Computed values

With mBEEF, we obtain for Hf₂C [R3̄m, No. 166] a density of states within about 0.2 eV of the Fermi energy of 0.558 states/eV per atom and a Fermi-surface average of v_F of 3.981 10⁵ m/s.

With PET-OMAD-S+D3(BJ) (machine-learned potential), we obtain for Mg3BAsO3 [P63/mmc] a lowest optical phonon frequency at Γ (imaginary shown as negative) of -251.4 cm^-1.

Calculations on MgCa₃O₄ [Cmmm, No. 65] with rigid-ion Morse (force field) yield an average volume per atom of 12.7 A^3/atom.

With PBEsol, we obtain for Hf₂Ta₂C₃N [Pmmm, No. 47] a bulk modulus B of 291 GPa.

With HSE06, we obtain for Pt₃Rh [Cmmm, No. 65] a density of states within about 0.2 eV of the Fermi energy of 1.317 states/eV per atom and a Fermi-surface average of v_F of 3.875 10⁵ m/s.

With r2SCAN, we obtain for ZnAg5 [P4/mmm] an average volume per atom of 16.7 A^3/atom.

With r2SCAN, we obtain for Ba₂Ga₂Al₂Se₅S₃ [P1, No. 1] an average volume per atom of 28.1 A^3/atom.

With PET-OMAD-S (machine-learned potential), we obtain for Al2In3N5 [Imm2] a bulk modulus B of 155 GPa.

Calculations on InAlBP₃ [Cm, No. 8] with PBEsol (remark: without LO-TO splitting) yield an ω_max(Γ) of 686 cm^-1.

Calculations on Mo₃S₃Se₂Te [P3m1, No. 156] (ε_[11̄00] = -0.8%, uniaxial) with GFN1-xTB (tight binding) (remark: doubtful: it relaxed to a cell whose proportions differ from the given one's by over 8%; without LO-TO splitting) yield an ω_max(Γ) of 383 cm^-1.

With MACE-MPA-0 (machine-learned potential), we obtain for SnAlSe [P4/nmm] a lowest optical phonon frequency at Γ (imaginary shown as negative) of -60.15 cm^-1.

Calculations on AgIn2 [P63/mmc] with HSEsol yield a density of states within about 0.2 eV of the Fermi energy of 0.227 states/eV per atom.

With AM05, we obtain for L21 HfCo₂Ga (ε_[111] = -1%, uniaxial) a density of states within about 0.2 eV of the Fermi energy of 0.539 states/eV per atom, a Fermi-surface average of v_F of 3.172 10⁵ m/s, a spin polarization near the Fermi level of 37.80 %, a maximum local spin moment of 0.511 μB, an elastic strain energy of 1.149 meV/atom and a uniaxial tensile stress (negative in compression) of -2.802 GPa.

With r2SCAN, we obtain for In₄NAs₂P [R3m, No. 160] an average volume per atom of 24.4 A^3/atom.

With r2SCAN, we obtain for pyrochlore Lu₂Ti₂O₇ [Fd3̄m, No. 227] (ε_[001] = -1%, uniaxial) a ρ of 7.447 g/cc, an average nearest-neighbor distance ⟨d_NN⟩ of 2.005 Å, a shortest center-to-vertex distance in the Ti coordination polyhedron of 1.945 Å, a maximum distance from Ti to its first-shell neighbors of 1.949 Å and a mean ε_trans of 0.253 %. Experiment gives unstrained Lu2Ti2O7 (Fd-3m) a density of 7290 kg/m³.

Calculations on Ta₅Pd₂ [I4/mmm, No. 139] with SevenNet-0 (machine-learned potential) (remark: without LO-TO splitting) yield an ω_max(Γ) of 166 cm^-1.

Calculations on ZrGeO₄ [Cmmm, No. 65] ((010)-plane biaxial strain: -0.75%) with MACE-MPA-0 (machine-learned potential) yield an average volume per atom of 11.4 A^3/atom. Measurements on unstrained ZrGeO4 (I41/a) find a volume of 10.41 Å³/atom (diffraction).

With PBEsol, we obtain for BaSrPdAg [F4̄3m, No. 216] a Debye temperature from elastic wave velocities of 167.1 K.

With MS2, we obtain for HfZrTi₂Ge₂Si₆ [C2, No. 5] (remark: doubtful: it includes the strain energy of another functional's geometry) a ΔH_f of -0.43 eV per atom.

With PBEsol+SOC, we obtain for HfSiC₂ [P3m1, No. 156] (ε_[0001] = -0.5%, uniaxial) a calculated electronic band gap of 1.20 eV.

With PET-MAD-S 1.6 (machine-learned potential), we obtain for Na₂InYIBr₅ [P1, No. 1] a bulk modulus B of 16 GPa.

With HSE06, we obtain for GdGa₃O₆ [R3, No. 146] (ε_[0001] = -2.4%, uniaxial) a total magnetic moment per atom of 0.70 μB per atom.

Calculations on CuWSe4 [P2/c] with PBEsol yield a ρ of 8.059 g/cc, an average nearest-neighbor distance ⟨d_NN⟩ of 2.447 Å, a length of lattice vector a of 5.394 Å, a b of 7.046 Å, a unit-cell parameter c of 6.113 Å and an average distance from the Se site to its first coordination shell of 2.487 Å.

With r2SCAN, we obtain for Cd2ZrN2 [P-3m1] an average volume per atom of 14.8 A^3/atom.

With PET-MAD-S 1.6 (machine-learned potential), we obtain for KGa₂F₇ [Cmmm, No. 65] (remark: without LO-TO splitting) an ω_max(Γ) of 572 cm^-1.

Calculations on BaIrNiAu [R3m, No. 160] with PBEsol yield an average volume per atom of 22.4 A^3/atom.

Calculations on W4Rh [I4/mmm] with PBEsol yield a lowest optical phonon frequency at Γ (imaginary shown as negative) of 99.24 cm^-1.

With r²SCAN+rVV10+SOC, we obtain for B-Ta₂O₅ a calculated smallest valence-to-conduction band gap at the same k-point of 3.882 eV. Experimentally, Ta2O5 (Amm2) has a band gap of 4.0 eV (powder, diffuse reflectance).

Calculations on La₂Au₂SbP [P3m1, No. 156] with r2SCAN yield a ρ of 9.142 g/cc, an average nearest-neighbor distance ⟨d_NN⟩ of 2.803 Å, a length of lattice vector a of 4.429 Å, a unit-cell parameter c of 8.815 Å and an average of the 3 shortest interatomic distances from the Au site of 2.638 Å.

With AM05, we obtain for ordered ScAl₀.₅In₀.₅ [Fm3̄m, No. 225] a lowest optical phonon frequency at Γ (imaginary shown as negative) of 174.7 cm^-1.

With r²SCAN50, we obtain for NbCoSi [F4̄3m, No. 216] a calculated electronic band gap of 3.58 eV.

Calculations on tetragonal Pt₂Si with rMS-RPBEl yield an average volume per atom of 15.3 A^3/atom. In the lab, it shows a volume of 15.49 Å³/atom (diffraction).